compound	space group	case	method	result	experiment
AsP	P3m1	2D form, 4L	rVV10	calculated energy gap 0.00 eV	bulk AsP (alloy, Cmce): band gap = 0.23 eV (FTIR absorption)
ordered In0.625Al0.375P	Cm	neutral Cu interstitial, 32-atom supercell	HSE06	calculated maximum gap around the Fermi energy 1.043 eV; calculated highest occupied to lowest unoccupied eigenvalue gap 0.000 eV	-